DFT results

When SrV3O7 [Pmmn] is calculated with hybrid DFT (HSE06), the calculated band gap is 3.7 eV.

We ran optB86b-vdW on Sr2IrCu [R3m] and found that its volume is 30 Å³/atom.

When ZnMn2O4 [I41/amd] is calculated with DFT (r2SCAN), the density is 5.27 g/cm³, the energy above competing phases is -14 meV/atom and the cohesive energy is 4.73 eV/atom. Experiment gives it a density of 5.18 g/cm³ (hetaerolite, tetragonal, specific gravity of mineral).

We ran Eliashberg theory (on r²SCAN's linear response, with PBEsol's spin-orbit correction) on Sn2Te3 [P-3m1] and found that its coherence length without defects in r2SCAN, with any correction for spin-orbit coupling is 207 nm, its product of λ and the phonons' mean square energy in r2SCAN, with any correction for spin-orbit coupling is 54 meV² and its logarithmic mean energy of the phonons that couple is 7.0 meV.

When zircon-type TmVO4 is calculated with DFT (r2SCAN) (remark: 4f moments left out), the net magnetic moment is 0.0 μB/atom.

When CuMg14ZnO16 [Cmmm] is calculated with r²SCAN+U (remark: the magnetic order is undecided), the net magnetic moment is 0.0 μB/atom.

When GeSi7 [P-43m] (gap: HSE06, wavelength: 589, thickness: 500) is calculated with DFT (r2SCAN), the calculated Kane energy of the transition across the least direct gap is 0.11 eV.

When Hf6NiBi2 (11-21) [P-62m] (nonmagnetic calculation) is calculated with DFT (r2SCAN), the surface energy is 1.6 J/m2.

When Sr2Ti3O8 [C2/m] is calculated with DFT (r2SCAN), the calculated band gap is 3.2 eV.

When V6Mo (3-1-21) [R-3] is calculated with DFT (r2SCAN), the work function is 4.0 eV.

When Sc3IrZn2 (10-10) [P-3m1] is calculated with DFT (r2SCAN), the surface energy is 1.6 J/m2.

When Ba3ZnAl4 [Pmmn] is calculated with DFT (r2SCAN), the ratio of the second-greatest to the greatest of the three principal plasma energies is 0.45, the share of sunlight that a flat surface absorbs is 49 %, the transmittance of daylight through a film 10 nm thick is 25 %, the plasmonic quality −ε1/ε2 at 800 nm is 0.00, the reflectance at 800 nm is 52 % and the contrast of the reflectance between polarisations at 800 nm is 5 points.

When NiAs-type NiSb is calculated with DFT (r2SCAN), the bulk modulus is 125 GPa.

We ran r²SCAN+rVV10 on SnO(SeO4) [C2/c] and found that its net magnetic moment is 0.0 μB/atom.

We ran DFT (r2SCAN) on ErBO3 [C2/c] and found that its volume is 11 Å³/atom. In the lab, it shows a volume of 10.79 Å³/atom (293 K, diffraction).

We ran r²SCANh, of the electrons alone, at long wavelengths on zinc-blende CdS [F-43m] and found that its birefringence is 0.000 and its refractive index is 2.282. In experiments on it, the refractive index is 2.5 (hawleyite, at 589 nm). In experiments on CdS (hexagonal, P63mc), the size of the birefringence is 0.023 (at 589 nm).